Simulation summary

* Ba2HgZnO4 (P4/mmm), +1% biaxial strain in the (001) plane: MACE-MPA-0 (machine-learned potential) V/N 19.7 Å³/atom
* Ca1 Cu5 (P6/mmm, no. 191): MACE-MPA-0 (machine-learned potential) V/N 15.4 Å³/atom
* Cu1 In1 O1 (C2/c, no. 15), pressurized to 4 GPa: PBE+D3(BJ) V/N 16.8 Å³/atom
* Co1 Fe2 Pt1 (Cmmm, no. 65): DFT (PBE) V/N 12.8 Å³/atom
* TaNbSe5 (Cm), -3% uniaxial strain along [001]: DFT (PBE) V/N 30.9 Å³/atom
* AuIn5Se8 (F-43m): DFT (r2SCAN) V/N 26.4 Å³/atom
* BCT-ZnO: DFT (PBE) V/N 13.0 Å³/atom [measured: ZnO (P63mc): volume 11.90 Å³/atom (293 K, diffraction)]
* C2 N2 Nb3 Ti1 (P3m1, no. 156), ε_biax = -0.5% in the (0001) plane: DFT (r2SCAN) V/N 10.9 Å³/atom
* O4 Sc1 Ta1 (Cmmm, no. 65): SevenNet-0 (machine-learned potential) V/N 12.2 Å³/atom
* Ga1 In1 N8 Sc6 (C2/m, no. 12): DFT (PBEsol) V/N 11.2 Å³/atom
* Mo1 O3 Sr1 (Pm3̄m, no. 221), pressurized to 20 GPa: LAK V/N 11.9 Å³/atom
* Zn2AsI (R3m), at 2 GPa: PET-OMat-S (machine-learned potential) V/N 26.8 Å³/atom
* SrCaTa2O6 (I-42m), +3% biaxial strain in the (110) plane: DFT (PBEsol) V/N 13.2 Å³/atom
* orthorhombic NiSi (Pnma, no. 62), ε_biax = +3% in the (001) plane: PET-OMat-S (machine-learned potential) V/N 12.4 Å³/atom [measured: unstrained NiSi (Pnma): volume 12.10 Å³/atom (diffraction)]
* Hg3 Se1 Te4 Zn2 (R3m, no. 160): DFT (PBEsol) V/N 30.7 Å³/atom
* Zn6S5Se (P-4m2): Stillinger-Weber (force field) V/N 20.3 Å³/atom
* Al1 Co2 W1 (Fm3̄m, no. 225): MACE-MPA-0 (machine-learned potential) V/N 12.5 Å³/atom
* MnP-type NiGe, ε_biax = -0.75% in the (001) plane: PET-OMAD-S (machine-learned potential) V/N 13.0 Å³/atom [measured: unstrained NiGe (Pnma): volume 13.40 Å³/atom (diffraction)]
* Mo1 N2 Zr1 (P6̄m2, no. 187), ε_biax = +0.5% in the (0001) plane: DFT (r2SCAN) V/N 12.9 Å³/atom
* Mg3ZrSn2O9 (P-3m1): SevenNet-l3i5 (machine-learned potential) V/N 13.9 Å³/atom
* S2 Se2 Ta1 W1 (P6̄m2, no. 187), ε_biax = +1.5% in the (0001) plane: PBE+D3(BJ) V/N 19.8 Å³/atom
* Ba2 Ca1 O6 Os1 (Fm3̄m, no. 225), ε_biax = -0.5% in the (111) plane: DFT (PBEsol) (remark: not the ground state) V/N 14.3 Å³/atom [measured: unstrained Ba2 Ca1 O6 Os1 (Fm-3m): volume 14.60 Å³/atom (diffraction)]
* Si1 Sn1 (P6₃/mmc, no. 194): PET-OMAD-S (machine-learned potential) V/N 22.1 Å³/atom
* inverse spinel Mg₂SnO₄ (Imma, no. 74): MACE-MPA-0 (machine-learned potential) V/N 12.0 Å³/atom